Computed values

With revTPSS, we obtain for MnFe2Pt (space group Pmm2, #25) ([010] axis strained uniaxially by +1.5%) a density of states within about 0.2 eV of the Fermi level of 0.719 states/eV per atom, a spin polarisation near the Fermi level of -39.12 % and a largest spin moment on one atom of 3.439 μB.
Calculations on CoPtNi4Cu2 (space group P3m1, #156) (at 2.5 gigapascals) with PBEsol yield a net moment of 0.53 μB per atom.
With PBE, we obtain for In2GaAl3As6 (space group Cm, #8) (ε_biax = +1% in the (010) plane) a lattice constant a of 18.29 Å, a lattice constant b of 4.134 Å, a lattice constant c of 8.408 Å, a density of 4.453 g/cm³, a mean distance to the nearest neighbour of 2.525 Å and a shortest distance from Ga to its first shell of neighbours of 2.518 Å.
Calculations on Li2ZnOSe (space group P4/mmm, #123) ([100] axis strained uniaxially by +1.2%) with PBE+U yield a volume of 13.0 Å³ per atom.
Calculations on Fe2CoNiB4 (space group Pm) (-0.5% biaxial strain in the (100) plane) with PBEsol yield a volume of 7.6 Å³ per atom.
Calculations on Al3PAs2 (space group I-4m2, #119) with PBE yield an energy of formation of -0.53 eV per atom.
With PBE+U, we obtain for LiNi2P2O8 (space group P21/c) a net moment of 0.23 μB per atom.
With PBE, we obtain for δ-TaN (space group Fm-3m, #225) a density of states within about 0.2 eV of the Fermi level of 0.398 states/eV per atom.
With PBEsol, we obtain for TiSiC2 (space group P63mc) a lowest optical phonon at the zone centre (negative if imaginary) of 76.00 cm⁻¹.
Calculations on VPtS2Se2 (space group P3m1) (on the lattice of SnPtS2Se2) with PBE+D3(BJ) yield a density of states within about 0.4 eV of the Fermi level of 0.552 states/eV per atom, a spin polarisation near the Fermi level of 75.00 % and a largest spin moment on one atom of 1.437 μB.
Calculations on ZrPtSi (space group Pnma, #62) (ε_biax = +3% in the (001) plane) with r2SCAN+D3(BJ) yield a lowest optical phonon at the zone centre (negative if imaginary) of 70.04 cm⁻¹.
With PBEsol, we obtain for ZrTi9Ge6 (space group Amm2) (at 9 GPa) a volume of 15.1 Å³ per atom.
Calculations on Ag2H2PCl (space group Amm2, #38) (at 6 gigapascals) with LDA yield a density of states within about 0.2 eV of the Fermi level of 0.067 states/eV per atom.
With PBEsol, we obtain for SrHfSb2Se2 (space group P4mm, #99) a lowest optical phonon at the zone centre (negative if imaginary) of -30.66 cm⁻¹.
Calculations on CeLi2P2 (space group P4/nmm, #129) with PBEsol yield a volume of 16.5 Å³ per atom.
Experimentally, GaP (F-43m) has a volume of 20.24 Å³/atom (diffraction). With SCAN, we obtain for zinc-blende GaP (space group F-43m) a volume of 20.3 Å³ per atom.